{"compound": "Th3P4-type U3Sb4", "system": "under biaxial strain of +0.8% in the (111) plane", "method": "PBEsol", "lattice constant a [Å]": 8.980, "density [g/cm³]": 11.02, "mean distance to the nearest neighbour [Å]": 3.063, "shortest distance from U to its first shell of neighbours [Å]": 3.062, "longest distance from U to its first shell of neighbours [Å]": 3.162, "strain normal to the (111) plane [%]": -0.717, "measured": "unstrained U3Sb4 (I-43d): a = 9.095 Å (diffraction)"}
{"compound": "TaNb3Mo3Al", "space_group": "R3", "method": "r2SCAN", "lattice constant a [Å]": 7.243, "lattice constant c [Å]": 8.872, "density [g/cm³]": 9.571, "mean distance to the nearest neighbour [Å]": 2.629, "shortest distance from Mo to its first shell of neighbours [Å]": 2.557, "longest distance from Mo to its first shell of neighbours [Å]": 3.159}
{"compound": "Fe3Co2Al3", "space_group": "R3m", "system": "at 9 GPa", "method": "PBEsol", "lattice constant a [Å]": 3.920, "lattice constant c [Å]": 19.27, "density [g/cm³]": 7.118, "mean distance to the nearest neighbour [Å]": 2.378, "shortest distance from Al to its first shell of neighbours [Å]": 2.368, "longest distance from Al to its first shell of neighbours [Å]": 2.777}
{"compound": "Ti3NbMn4", "space_group": "Fmmm", "method": "r2SCAN", "lattice constant a [Å]": 5.970, "lattice constant b [Å]": 8.444, "lattice constant c [Å]": 16.88, "density [g/cm³]": 7.125, "mean distance to the nearest neighbour [Å]": 2.575}